Simulation summary

When B2PN (space group Pmc21) is calculated with DFT-PBEsol, the highest Γ-point phonon frequency of the simulation cell is 956.2 cm-1 and the ΔH_mix relative to BN (P63mc) and BP (P63mc) is 438.4 meV/atom.
When InScN2 (space group P4/mmm) (-1% (001) biaxial strain) is calculated with DFT-PBEsol, the a is 3.181 Å, the c-axis lattice parameter is 4.639 Å, the D_calc is 6.641 g/cm^3, the mean NN distance is 2.250 Å, the smallest first-neighbour distance of nitrogen is 2.250 Å and the maximum first-shell N–neighbour separation r_max is 2.320 Å.
When marcasite iron disulfide (space group Pnnm) is calculated with GLLB-SC, the harmonic mean of the directional hole effective masses is 0.721 m0.
We ran DFT-PBE on NbSiC2 (space group P63mc) and found that its calculated bandgap energy is 0.0 eV.
We ran DFT (r2SCAN) on GeC7 (space group P-43m) (remark: doubtful: it includes the strain energy of another functional's geometry) and found that its enthalpy of mixing ΔH_mix with respect to pure Fd-3m germanium and Fd-3m carbon is 717.7 meV/atom.
When wurtzite zinc oxide (space group P63mc) (+2.25% (0001) biaxial strain, out-of-plane dimension fixed) is calculated with DFT-PBEsol, the harmonic mean of the directional hole effective masses is 0.382 m0, the E_strained − E_unstrained is 9.661 meV/atom and the average in-plane stress (σ_xx + σ_yy)/2 (tensile > 0) is 6.808 GPa. Measurements on unstrained ZnO (wurtzite, P63mc) find a hole mass of 0.6 m_e (298 K).
We ran DFT (LDA) on ε-dititanium nitride (space group P42/mnm) (+1.2% (001) biaxial strain) and found that its volume per atom is 12 Å³ per atom. Measurements on unstrained Ti2N (P42/mnm) find a volume of 12.37 Å³/atom (diffraction).
When MgAgAs-type hafnium nickel tin is calculated with PET-OMat-S (machine-learned potential), the average κ_L at 300 K is 16.33 W m-1 K-1 and the average lattice thermal conductivity of the isotopically pure crystal at 300 K is 16.92 W m-1 K-1. As measured, HfNiSn (F-43m) has a thermal conductivity of 7 W/(m K) (MgAgAs type, 298 K, approximate value).